{"compound": "WCuAl2", "space_group": "I4/mmm", "method": "r2SCAN meta-GGA", "average volume per atom [Å^3/atom]": 14.2}
{"compound": "Ti2Pt3", "space_group": "C2/m", "method": "HSE06 hybrid DFT", "average volume per atom [Å^3/atom]": 15.2}
{"compound": "LiMgSb", "space_group": "P63mc", "method": "PET-OMat-S (machine-learned potential)", "average volume per atom [Å^3/atom]": 24.6}
{"compound": "PbSi3CGe3", "space_group": "Amm2", "system": "+2.25% biaxial strain parallel to (010)", "method": "DFT-LDA", "average volume per atom [Å^3/atom]": 19.0}
{"compound": "CaYIr4", "space_group": "F-43m", "method": "DFT (PBEsol)", "average volume per atom [Å^3/atom]": 17.5}
{"compound": "KB3S5", "space_group": "P1", "system": "uniaxially strained by +1.2% along [010]", "method": "r2SCAN+D3(BJ)", "average volume per atom [Å^3/atom]": 20.2}
{"compound": "Na2YBiTe3Se", "space_group": "Pm", "method": "PET-MAD-S 1.6 (machine-learned potential)", "average volume per atom [Å^3/atom]": 31.0}
{"compound": "CsLaTe2", "space_group": "R3m", "system": "uniaxially strained by +1.2% along [11-20]", "method": "DFT (PBEsol)", "average volume per atom [Å^3/atom]": 42.0}
{"compound": "InGaSeS", "space_group": "Pm", "method": "WC", "average volume per atom [Å^3/atom]": 28.3}
{"compound": "MgHg2Zn5S8", "space_group": "P3m1", "method": "DFT (PBEsol)", "average volume per atom [Å^3/atom]": 21.0}
{"compound": "KPt2Se3", "space_group": "R-3m", "method": "DFT (PBEsol)", "average volume per atom [Å^3/atom]": 25.3}
{"compound": "Ba5SSe4", "space_group": "Immm", "method": "optPBE-vdW", "average volume per atom [Å^3/atom]": 36.2}
{"compound": "Al4BN5", "space_group": "R3m", "method": "SevenNet-0 (machine-learned potential)", "average volume per atom [Å^3/atom]": 9.8}
{"compound": "Ba2STe", "space_group": "P4/mmm", "method": "DFT-LDA", "average volume per atom [Å^3/atom]": 36.3}
{"compound": "FePtNi4", "space_group": "P2/m", "method": "HSE06 hybrid DFT", "average volume per atom [Å^3/atom]": 12.1}
{"compound": "AuIn3As2Te2", "space_group": "P-4m2", "method": "OFR2", "average volume per atom [Å^3/atom]": 30.3}
{"compound": "strontium peroxide", "space_group": "C2/c", "expt.": "SrO2 (I4/mmm): volume = 13.76 Å³/atom (diffraction)", "method": "HSE06 hybrid DFT", "average volume per atom [Å^3/atom]": 15.1}
{"compound": "AgRhF4", "space_group": "Cmmm", "method": "r2SCAN+D3(BJ)-ATM", "average volume per atom [Å^3/atom]": 14.6}
{"compound": "germanium carbide", "space_group": "P4_2/mnm", "method": "GFN1-xTB (tight binding)", "average volume per atom [Å^3/atom]": 13.1}
{"compound": "HfZrLiAg", "space_group": "P4mm", "method": "r2SCAN+SOC", "average volume per atom [Å^3/atom]": 19.8}
{"compound": "Y4HfZrN6", "space_group": "C2/m", "method": "DFT (PBEsol)", "average volume per atom [Å^3/atom]": 13.2}
{"compound": "strontium zinc oxide", "space_group": "P3_121", "expt.": "SrZnO2 (Pnma): volume = 13.90 Å³/atom (diffraction)", "method": "r2SCAN+D3(BJ)", "average volume per atom [Å^3/atom]": 15.0}
{"compound": "La2STeH2", "space_group": "P-3m1", "method": "r2SCAN meta-GGA", "average volume per atom [Å^3/atom]": 20.5}
{"compound": "Ba2Sr2P2O", "space_group": "I4/mmm", "system": "+1% biaxial strain parallel to (001)", "method": "DFT (PBEsol)", "average volume per atom [Å^3/atom]": 27.9}